PBE+D3(BJ) run on Mo1 Se4 W1 (P-3m1) finished: cell parameter a = 3.280 angstrom, cell length c = 25.52 angstrom, crystal density = 8.320 g/cc, mean distance to the closest neighbouring atom = 2.532 angstrom
DFT-PBEsol run on As4 Ga5 Sb1 (Cm), uniaxial [010] strain of +3% finished: cell parameter a = 13.44 angstrom, unit-cell edge length b = 4.195 angstrom, cell length c = 9.907 angstrom, crystal density = 5.301 g/cc, mean distance to the closest neighbouring atom = 2.470 angstrom, d_min(Sb–first shell) = 2.609 angstrom
DFT-PBEsol run on MgGeN2 (P3m1) finished: cell parameter a = 3.209 angstrom, cell length c = 5.369 angstrom, crystal density = 4.333 g/cc, mean distance to the closest neighbouring atom = 1.875 angstrom, d_min(Mg–first shell) = 1.987 angstrom, longest Mg–neighbour distance in the first coordination sphere = 2.148 angstrom; vs observed: MgGeN2 (Pna21): density = 4.41 g/cm³ (X-ray density, X-ray powder diffraction)
DFT-r2SCAN run on Ba4 O15 Pb1 Ti5 (P4/mmm), uniaxial [110] strain of -1.5% finished: cell parameter a = 3.962 angstrom, cell length c = 20.02 angstrom, crystal density = 6.532 g/cc, mean distance to the closest neighbouring atom = 2.142 angstrom, d_min(Ti–first shell) = 1.957 angstrom, longest Ti–neighbour distance in the first coordination sphere = 2.015 angstrom
DFT-PBE run on WC-type niobium nitride (P-6m2), +0.75% isotropic strain within the (11-20) plane finished: cell parameter a = 2.973 angstrom, cell length c = 2.903 angstrom, crystal density = 8.037 g/cc, mean distance to the closest neighbouring atom = 2.241 angstrom, d_min(N–first shell) = 2.241 angstrom, longest N–neighbour distance in the first coordination sphere = 2.250 angstrom; vs observed: unstrained NbN (P-6m2): a = 2.94, c = 2.79 Å (diffraction); unstrained NbN (hexagonal): density = 8.43 g/cm³
DFT-PBEsol run on CsTlP2S6 (Imm2), -2.4% biaxial strain in the (100) plane finished: cell parameter a = 7.136 angstrom, unit-cell edge length b = 8.845 angstrom, cell length c = 8.160 angstrom, crystal density = 3.815 g/cc, mean distance to the closest neighbouring atom = 2.286 angstrom, d_min(S–first shell) = 1.981 angstrom
DFT-r2SCAN run on potassium tetrafluoroargentate(II) (K2AgF4) (I4/mmm), -0.75% isotropic strain within the (110) plane finished: cell parameter a = 4.265 angstrom, cell length c = 13.35 angstrom, crystal density = 3.585 g/cc, mean distance to the closest neighbouring atom = 2.272 angstrom, d_min(F–first shell) = 2.132 angstrom, longest F–neighbour distance in the first coordination sphere = 2.223 angstrom
DFT-PBEsol run on α-GeTe (R3m) finished: cell parameter a = 4.163 angstrom, cell length c = 10.48 angstrom, crystal density = 6.339 g/cc, mean distance to the closest neighbouring atom = 2.829 angstrom, d_min(Ge–first shell) = 2.829 angstrom, longest Ge–neighbour distance in the first coordination sphere = 3.128 angstrom; vs observed: a = 4.162, c = 10.672 Å (polycrystal, 295 K, XRD), density = 6.14 g/cm³
DFT-PBE run on B1 Mo2 V3 (P4132) finished: cell parameter a = 6.830 angstrom
DFT-PBEsol run on InGa3P2As2 (Pmm2), +0.5% biaxial strain in the (001) plane finished: cell parameter a = 4.006 angstrom, unit-cell edge length b = 4.018 angstrom, cell length c = 11.30 angstrom, crystal density = 4.891 g/cc, mean distance to the closest neighbouring atom = 2.428 angstrom, d_min(As–first shell) = 2.445 angstrom
DFT-r2SCAN run on HgZnAl6 (P4/mmm), +1.2% biaxial strain in the (110) plane finished: cell parameter a = 4.060 angstrom, cell length c = 8.205 angstrom, crystal density = 5.254 g/cc, mean distance to the closest neighbouring atom = 2.819 angstrom, d_min(Zn–first shell) = 2.812 angstrom, longest Zn–neighbour distance in the first coordination sphere = 2.903 angstrom
DFT-PBEsol run on Al5 As7 In2 (I-4m2), -3% isotropic strain within the (110) plane finished: cell parameter a = 4.101 angstrom, cell length c = 39.30 angstrom, crystal density = 4.474 g/cc, mean distance to the closest neighbouring atom = 2.465 angstrom, d_min(As–first shell) = 2.440 angstrom, longest As–neighbour distance in the first coordination sphere = 2.582 angstrom
DFT-PBEsol run on GaAlCO (P3m1), at 20 GPa finished: cell parameter a = 3.193 angstrom, cell length c = 4.846 angstrom, crystal density = 4.839 g/cc, mean distance to the closest neighbouring atom = 1.860 angstrom, d_min(Al–first shell) = 1.865 angstrom, longest Al–neighbour distance in the first coordination sphere = 1.888 angstrom
DFT-PBE run on Ni4 O5 Zn1 (Immm), +1% isotropic strain within the (001) plane finished: cell parameter a = 3.039 angstrom, unit-cell edge length b = 4.281 angstrom, cell length c = 14.86 angstrom, crystal density = 6.530 g/cc, mean distance to the closest neighbouring atom = 2.103 angstrom, d_min(Ni–first shell) = 2.093 angstrom
DFT-PBE run on Cd1 K2 O6 Se2 (R-3m), +1% isotropic strain within the (0001) plane finished: cell parameter a = 5.855 angstrom, cell length c = 19.27 angstrom, crystal density = 3.870 g/cc, mean distance to the closest neighbouring atom = 1.998 angstrom, d_min(O–first shell) = 1.731 angstrom, longest O–neighbour distance in the first coordination sphere = 1.731 angstrom; vs observed: unstrained Cd1 K2 O6 Se2 (R-3m): a = 5.697, c = 18.949 Å (298 K, diffraction)
DFT-PBE run on tantalum dioxyfluoride (TaO2F) (P42/mmc) finished: cell parameter a = 3.977 angstrom, cell length c = 7.767 angstrom, crystal density = 6.269 g/cc, mean distance to the closest neighbouring atom = 1.965 angstrom, d_min(O–first shell) = 1.942 angstrom, longest O–neighbour distance in the first coordination sphere = 1.989 angstrom
DFT-r2SCAN run on Au2 Ni1 Sn1 (Fm-3m) finished: cell parameter a = 6.463 angstrom, crystal density = 14.06 g/cc, mean distance to the closest neighbouring atom = 2.799 angstrom
DFT-PBEsol run on S1 Sn8 Te7 (Pmmm) finished: cell parameter a = 4.387 angstrom, unit-cell edge length b = 8.761 angstrom, cell length c = 12.45 angstrom, crystal density = 6.509 g/cc, mean distance to the closest neighbouring atom = 3.051 angstrom, d_min(Sn–first shell) = 2.937 angstrom
DFT-PBE run on K2 Mn2 O3 (P21/c) finished: cell parameter a = 6.083 angstrom, unit-cell edge length b = 6.453 angstrom, cell length c = 6.551 angstrom, crystal density = 3.375 g/cc, mean distance to the closest neighbouring atom = 2.220 angstrom, conventional unit cell angle β = 115.4 degrees
DFT-PBEsol run on Ge1 Pt3 Ru1 Si3 (Pm), 16 GPa finished: cell parameter a = 5.384 angstrom, unit-cell edge length b = 3.443 angstrom, cell length c = 5.977 angstrom, crystal density = 12.64 g/cc, mean distance to the closest neighbouring atom = 2.382 angstrom, mean bond length between the Ru site and its 10 nearest neighbours = 2.577 angstrom
DFT-PBE run on Bi2 La1 Nd1 (R-3m), +1.5% isotropic strain within the (0001) plane finished: cell parameter a = 4.733 angstrom, cell length c = 22.70 angstrom, crystal density = 7.929 g/cc, mean distance to the closest neighbouring atom = 3.317 angstrom, d_min(La–first shell) = 3.337 angstrom, longest La–neighbour distance in the first coordination sphere = 3.337 angstrom
DFT (LDA) run on Se2 Te2 Zr5 (C2/m), +1% isotropic strain within the (100) plane finished: cell parameter a = 14.64 angstrom, unit-cell edge length b = 3.730 angstrom, cell length c = 10.19 angstrom, crystal density = 7.126 g/cc, mean distance to the closest neighbouring atom = 2.776 angstrom, d_min(Se–first shell) = 2.716 angstrom
DFT-r2SCAN run on ZrTi2NbSi8 (Pm), -1% uniaxial strain along [100] finished: cell parameter a = 7.066 angstrom, unit-cell edge length b = 3.608 angstrom, cell length c = 7.256 angstrom, crystal density = 4.669 g/cc, mean distance to the closest neighbouring atom = 2.506 angstrom, d_min(Nb–first shell) = 2.644 angstrom
DFT-PBEsol run on niobium pentoxide (Nb2O5) (Cmmm), uniaxial [100] strain of -0.8% finished: cell parameter a = 3.800 angstrom, unit-cell edge length b = 13.09 angstrom, cell length c = 3.857 angstrom, crystal density = 4.600 g/cc, mean distance to the closest neighbouring atom = 1.929 angstrom, d_min(O–first shell) = 1.899 angstrom; vs observed: unstrained Nb2O5 (phase not stated): density = 4.47 g/cm³